formula, symmetry, system, functional, remark, result, experiment
CoMnO4Si, No. 62, -, r2SCAN+U, -, formation energy -2.3 eV per atom, -
Al8As7BiS8Zn8, No. 8, -, r2SCANh, -, theoretical band gap 1.9 eV, -
VMoO5 (vanadyl molybdate), No. 85, -, r2SCAN+U+rVV10, -, volume 13 Å³ per atom, volume = 13.30 Å³/atom (diffraction)
AlBCu2O5 ludwigite, -, -, HSE06 hybrid DFT, -, largest atomic moment 0.75 μB; magnetisation 0.00 T; lead of parallel spins over the best other order -3 meV per magnetic atom, -
Li3As4O12, P-1, -, r2SCAN+rVV10, -, density 4.66 g/cm³; energy above competing phases 90 meV/atom; cohesive energy 4.24 eV/atom, -
AlCaGeLaO6, No. 146, -, r2SCAN meta-GGA, -, density 5.82 g/cm³; energy above competing phases 43 meV/atom; cohesive energy 6.09 eV/atom, -
CdNTi2, No. 166, (0001) surface, RPBE, -, adsorption energy of CO by RPBE 0.11 eV, -
I2Si2Te3, No. 81, -, r2SCAN+D4, -, formation energy -0.2 eV per atom, -
GeMnPt, No. 189, (0001) surface, r2SCAN meta-GGA, -, surface energy 1.3 J/m², -
CoFe6Pd, No. 123, "(001) surface, slab: large", r2SCAN meta-GGA, -, adsorption energy of H by r2SCAN -0.31 eV; adsorption energy of N by r2SCAN -1.43 eV; adsorption energy of H less that of N by r2SCAN 1.12 eV, -
Al4Co2Mn, No. 166, -, r2SCAN meta-GGA, -, density 5.05 g/cm³; energy above competing phases 22 meV/atom; cohesive energy 4.27 eV/atom; states at Fermi level 0.33 per eV per atom, -
Ca2NiO9V2, No. 11, -, r2SCAN+U, -, theoretical least direct gap 0.80 eV, -
KMnO5P, No. 33, -, r2SCAN+U, -, formation energy -2.3 eV per atom, -
NiInTe4, P2/m, -, r2SCAN+rVV10, -, volume 26 Å³ per atom, -
Be2Mg2SeTe3, No. 5, -, r2SCAN+rVV10, -, bulk modulus 52 GPa, -
Ga3LaPd2, No. 191, -, DFT (PBEsol), -, volume 18 Å³ per atom, volume = 18.29 Å³/atom (diffraction)
Be8Cu7Ni2Pb, No. 129, -, DFT (PBEsol), -, formation energy -0.2 eV per atom, -
15R-silicon carbide, -, (01-12) surface, r2SCAN meta-GGA, may be polar, surface energy 3.4 J/m², SiC (phase not stated): mean surface energy = 2.8 J/m² (ceramic)
Au8Ba3Pt7, No. 65, (010) surface, r2SCAN meta-GGA, -, surface energy 1.1 J/m², -
Cs2In5Pd3Rb, No. 164, -, "a learned potential, on slabs that it relaxed and DFT didn't", -, "mean surface energy of the equilibrium shape, from slabs that a learned potential relaxed and DFT didn't 0.15 J/m²; share of the equilibrium shape on its main form of face, from slabs that a learned potential relaxed and DFT didn't 81 %; flatness of the equilibrium shape, from slabs that a learned potential relaxed and DFT didn't 7.56; elongation of the equilibrium shape, from slabs that a learned potential relaxed and DFT didn't 1; sphericity of the equilibrium shape, from slabs that a learned potential relaxed and DFT didn't 0.50", -
MgSc2O4, Fd-3m, -, r2SCAN meta-GGA, -, density 3.55 g/cm³; energy above competing phases 47 meV/atom; cohesive energy 6.57 eV/atom, -
Mg2As2O7 (magnesium pyroarsenate), No. 14, -, DFT-LDA, -, theoretical least direct gap 3.11 eV, -
Hf2B2O7, P41212, -, r2SCAN meta-GGA, -, volume 9 Å³ per atom, -
Au12Ti, No. 204, (110) surface, r2SCAN meta-GGA, -, surface energy 0.9 J/m², -
Al7Ba2TeZr2, No. 164, -, r2SCAN meta-GGA, -, volume 27 Å³ per atom, -
CsCu2Sb, No. 12, -, vdW-DF3-opt2, -, formation energy -0.1 eV per atom, -
Mn2Si3, P-4c2, -, r2SCAN meta-GGA, -, volume 13 Å³ per atom, -
B2C4Ta5, No. 194, -, r2SCAN meta-GGA, -, formation energy -0.7 eV per atom, -
Al2Ru2Ta, No. 139, -, r2SCAN meta-GGA, -, density 10.03 g/cm³; energy above competing phases 135 meV/atom; states at Fermi level 0.48 per eV per atom, -
HfSiSe, I4/mmm, -, r2SCAN+rVV10, -, bulk modulus 59 GPa, -
MoO3 (molybdic oxide), No. 43, -, HSE06 hybrid DFT, -, theoretical band gap 3.2 eV, "MoO3 (orthorhombic alpha-MoO3, Pnma): band gap = 3.2 eV"
BiInS, No. 12, (100) surface, r2SCAN+rVV10, -, ionization potential 4.9 eV, -